DFT results

1. GeAsSe (Pnna), sheet, 3 layers: r²SCAN ionisation energy 5.9 eV
2. Si2CN4(100) surface (#41), 11.0 Å thick: HSE06@PBE ionisation energy 7.5 eV
3. SnSi2Ge3(11-20) surface (#156), film thickness: 8.2 Å, termination: H: GGA-PBE ionisation energy 4.6 eV
4. lithium thiogallate (LiGaS2) (#31), (100)-oriented surface, 17.1 Å thick: LDA ionisation energy 6.0 eV
5. Al2SiO5(001) surface (#63), 13.6 Å thick: GGA-PBEsol ionisation energy 7.8 eV
6. Ga3AsSb2(100) surface (#119), 4.2 Å thick: HSE03 ionisation energy 5.1 eV
7. InGa2P2As(010) surface (#8), 8.0 Å thick: r²SCAN ionisation energy 5.4 eV
8. aluminum oxide (Al2O3) (#152), (0001)-oriented surface, 5.5 Å thick: r²SCAN ionisation energy 7.2 eV
9. beta-Si3N4 (P63/m), (0001) surface, 4.4 Å film: AM05 ionisation energy 5.8 eV
10. Na2LiRh3O6(010) surface (#12), 9.4 Å thick: r²SCAN ionisation energy 3.6 eV
11. LiAsSe2(110) surface (#12), 5.4 Å thick: r²SCAN ionisation energy 5.3 eV
12. ordered Sn3Mg0.5Zn0.5O4, nanosheet: GGA-PBE (remark: doubtful) ionisation energy 4.9 eV
13. chalcopyrite copper indium sulfide(110) surface, 3.9 Å thick: GGA-PBEsol ionisation energy 5.4 eV; vs experiment: CuInS2 (I-42d): ionisation energy = 5.05 eV
14. GeCrTe3, Ga replacing Cr in a sheet, site fraction 1/6: rSCAN ionisation energy 5.2 eV
15. orthorhombic tin monoselenide (#62), nanosheet, 3 monolayers: HSE06@PBE ionisation energy 4.6 eV; vs experiment: SnSe (orthorhombic (GeS-type, Pnma)): ionisation energy = 4.92 eV ((100) face, XPS secondary cut-off)
16. alpha-lead(II) fluoride(010) surface (#62), 7.7 Å thick: LDA ionisation energy 6.9 eV
17. MnSb2F12 (P-1), sheet, 2 layers: rVV10 ionisation energy 7.9 eV
18. ordered BiSbS1.5Te1.5 (#12), nanosheet, 2 monolayers: HSE06@PBE ionisation energy 5.4 eV
19. zinc-blende magnesium selenide(110) surface, 10.5 Å thick: vdW-DF ionisation energy 5.9 eV
20. TlBiS2 (R-3m), (11-20) surface, 8.2 Å film: rSCAN ionisation energy 4.9 eV
21. SnSi2CGe2 (P3m1), (11-20) surface, 3.8 Å film: GGA-PBEsol ionisation energy 4.9 eV
22. ordered Hf0.5Zr0.25Ti0.25NBr (#42), nanosheet, 2 monolayers: SCAN (remark: doubtful) ionisation energy 6.7 eV
23. Ba2HfO4(001) surface (#139), 6.8 Å thick: LDA ionisation energy 3.3 eV
24. Hf4PtS8Se2 (#8), nanosheet, 2 monolayers: r2SCAN+D3(BJ)-ATM (remark: doubtful) ionisation energy 6.1 eV